Calculated properties

InCu₇O₄ (C2/m) by revTPSS → theoretical band gap 0.43 eV
K₂NaCl₃ (I4/mmm) by PET-MAD-S 1.6 (machine-learned potential) → volume 28.3 Å³ per atom
Mg4Bi2BrCl (P2/m) by r²SCAN (remark: doubtful: it includes the strain energy of another functional's geometry) → formation energy -0.84 eV per atom
CaZnO2 (P3m1), +2% biaxial strain in the (0001) plane by PBEsol → lattice constant a 3.290 Å, lattice constant c 15.10 Å, density 4.839 g/cm³, mean distance to the nearest neighbour 2.258 Å, shortest distance from O to its first shell of neighbours 2.215 Å, longest distance from O to its first shell of neighbours 2.360 Å
ScBSe3 (I-4m2) by PET-MAD-S 1.6 (machine-learned potential) (remark: without LO-TO splitting) → highest zone-center phonon 590 cm⁻¹
Hf₂SnGeO₈ (Immm), +1% equibiaxial strain in (100) by PBE → volume 12.2 Å³ per atom
WMoS4, sheet, -1% biaxial strain in its plane by GFN1-xTB (tight binding) (remark: doubtful) → hole mass (harmonic mean over directions) 0.841 m_e
Mg₃Sb (Pm-3m) by rSCAN → volume 22.4 Å³ per atom
orthorhombic BaPbO₃, input structure in space group C2/m by vdW-DF → formation energy -1.89 eV per atom
In₂GaAlS₆ (P-6m2) by PBEsol+D3(BJ)-ATM → formation energy -0.75 eV per atom
GaAlSeS (P3m1) by PBEsol → hole mass (harmonic mean over directions) 0.394 m_e
Cd3ZnSSe3 (Cm), +3% biaxial strain in the (001) plane by Stillinger-Weber (force field) → energy relative to the unstrained cell 15.84 meV/atom, mean in-plane stress, positive in tension 3.211 GPa
rock-salt ZnO (Fm-3m), -1% biaxial strain in the (001) plane by HSE06 (remark: doubtful: it includes the strain energy of another functional's geometry) → energy relative to the unstrained cell 1.638 meV/atom
MgZnPt₆O₈ (Pm-3) by MACE-MPA-0 (machine-learned potential) → volume 12.1 Å³ per atom
β-quartz GeO2 (P6222) by SevenNet-l3i5+D3(BJ) (machine-learned potential) → volume 16.5 Å³ per atom; vs measured: GeO2 (P42/mnm): volume = 9.22 Å³/atom (diffraction)
Ga₂AlN₃ (Imm2) by PET-OMat-S (machine-learned potential) → formation energy -0.83 eV per atom